Computed values

Q: What does r²SCAN give for TlAgF2 (thallium silver fluoride) [Pmmn]?
A: The formation energy per atom is -1.50 eV/atom.

Q: What does r²SCAN give for RbY(TeO3)2 [Pnma]?
A: The atomic volume is 18.2 Å3/atom.
Measurements on it find a volume of 17.90 Å³/atom (298 K, diffraction).

Q: What does r²SCAN+rVV10 give for Zn2SeCl2 [I-4m2]?
A: The ρ_calc is 3.99 g/cm^3, the energy above the lowest-energy combination of other phases is 26 meV per atom and the atomization energy per atom is 2.90 eV/atom.

Task: estimate the r²SCAN result for NiSi2P3 [Imm2].
Answer: net magnetic moment μ 0.00 μB/atom

Task: estimate the r²SCAN result for Li2Ti2O5 (lithium titanium oxide) [Ccc2].
Answer: atomic volume 13.8 Å3/atom

Q: What does r²SCAN+rVV10 give for Li5NCl2 [R-3m]?
A: The pressure dependence of the mean index of refraction d⟨n⟩/dP is 5.44 10⁻³ per GPa, the largest stress-optical coefficient is 7.27 per TPa, the maximum acousto-optical figure of merit n⁶p²/(ρv³) for longitudinal sound waves is 1.30 10⁻¹⁵ s³/kg and the maximum Brillouin figure of merit n⁷p²/(ρv) is 81.3 10⁻⁹ m² s/kg.

Q: What does rev-vdW-DF2 give for Tl4NbMoS4 [Pm]?
A: The atomic volume is 23.0 Å3/atom.

Q: What does r²SCAN give for CaPdSi3 [Cmm2]?
A: The ρ_calc is 4.14 g/cm^3, the energy above the lowest-energy combination of other phases is 58 meV per atom, the atomization energy per atom is 4.54 eV/atom and the total density of states (TDOS) at EF is 0.27 per eV per atom.

Q: What does r²SCAN give for BiSbO3 [P41]?
A: The calculated smallest direct gap is 2.86 eV.

Task: estimate the r²SCAN+rVV10 result for the Ta-Pb compound TaPb [P4/mmm].
Answer: ρ_calc 13.63 g/cm^3, atomization energy per atom 5.59 eV/atom and total density of states (TDOS) at EF 0.779 per eV per atom

Q: What does r²SCAN give for RbBS6 [P-4]?
A: The calculated VBM–CBM gap is 1.87 eV.

Task: estimate the r²SCAN+rVV10 result for the Ca-Au-Zn compound CaAuZn [Pnma].
Answer: formation energy per atom -0.64 eV/atom

Q: What does r²SCAN give for Ca3In2Si3O12 [Ia-3d]?
A: The optical dielectric constant is 3.23, the lowest zone-center optical phonon frequency is 96 cm⁻¹ and the maximum phonon frequency ω_max at Γ (with NAC) is 984 cm⁻¹.

Task: estimate the r²SCAN result for NaScF4 (sodium scandium fluoride) [I41/a].
Answer: atomic volume 11.8 Å3/atom
In experiments on NaScF4 (P31), the volume is 12.50 Å³/atom (293 K, diffraction).

Task: estimate the r²SCAN result for Cu2ZnSiSe4 [I-42m].
Answer: ρ_calc 5.27 g/cm^3 and atomization energy per atom 3.49 eV/atom
Experiment gives Cu2ZnSiSe4 (orthorhombic, Pmn21) a density of 5.22 g/cm³ (experimental density).

Task: estimate the anisotropic Eliashberg theory in PBEsol result for the Rh-Hg-Bi compound Rh2HgBi3 [Fmm2].
Answer: anisotropic Eliashberg Tc 0.5 K

Task: estimate the r²SCAN result for Ba2ZnO3 (barium zinc oxide) [Cmcm].
Answer: ρ_calc 5.92 g/cm^3, energy above the lowest-energy combination of other phases 56 meV per atom and atomization energy per atom 4.75 eV/atom

Task: estimate the rev-vdW-DF2 result for Ti2NCl2 [R-3m].
Answer: net magnetic moment μ 0.00 μB/atom

Task: estimate the r²SCAN result for AgC4N3 [Fdd2].
Answer: net magnetic moment μ 0.00 μB/atom

Task: estimate the r²SCAN result for ordered Hg0.25Zn0.75Se [P-43m].
Answer: net magnetic moment μ 0.00 μB/atom

Task: estimate the r²SCAN result for Cu2SeS [P3m1].
Answer: ρ_calc 5.10 g/cm^3, atomization energy per atom 3.46 eV/atom and total density of states (TDOS) at EF 0.962 per eV per atom

Q: What does r²SCAN give for CsCl-type LuZn?
A: The atomic volume is 20.9 Å3/atom.
When LuZn (Pm-3m) is measured, the volume is 21.27 Å³/atom (diffraction).

Q: What does r²SCAN+rVV10 give for CuTe [Cmcm]?
A: The net magnetic moment μ is 0.00 μB/atom.

Q: What does GGA-PBE give for the Y-Mg-Tl compound YMgTl2 [Fm-3m]?
A: The formation energy per atom is -0.22 eV/atom.